ordered Cs₀.₅Rb₀.₅O (space group Imm2), (100) facet, film thickness 8.4 Å; HSE06@PBE; electron affinity: 0.81 eV
B₄P₃N, sheet; GGA-PBE; electron affinity: 3.75 eV
Bi₃SbS₆, neutral S-site vacancy (VS) (site 3 of 6) in a sheet, 30-site supercell; r2SCAN+D4; electron affinity: 4.17 eV
SnGeSi (space group Ima2), (100) facet, film thickness: 6.2 Å, termination: H; GGA-PBEsol; electron affinity: 3.46 eV
Cd₂Hg₂SeTe₃ (space group P3m1), (112̄0) facet, film thickness 4.5 Å; AM05; electron affinity: 3.23 eV
ordered In₀.₇₅Ga₀.₂₅Se (space group Cm), sheet, N = 2 layers; HSE06@PBE (remark: doubtful); electron affinity: 4.43 eV
ordered Sn₀.₂₅Si₀.₇₅ (space group P3m1), (112̄0) facet, film thickness: 6.0 Å, termination: H; LAK; electron affinity: 2.75 eV
Zn₃S₂Se (space group R3m), (112̄0) facet, film thickness 5.8 Å; GGA-PBEsol; electron affinity: 3.51 eV
ZrSiC₂ (space group P6₃mc), (101̄0) facet, film thickness 8.5 Å; GGA-PBEsol; electron affinity: 2.95 eV
zinc-blende GaP (space group F-43m), (110) surface, 3.9 Å film; GGA-PBE; electron affinity: 3.70 eV [observed: electron affinity 3.74 eV ((110) face, photoemission ionisation energy less the band gap)]
β-silicon carbide, (110) facet, film thickness: 10.9 Å, termination: H; HSE06@PBE; electron affinity: 2.91 eV
alumina (Al₂O₃) (space group R3m), (112̄0) facet, film thickness 9.1 Å; GGA-PBE; electron affinity: 3.15 eV [observed: Al2O3 (phase not stated): electron affinity 1.92 eV]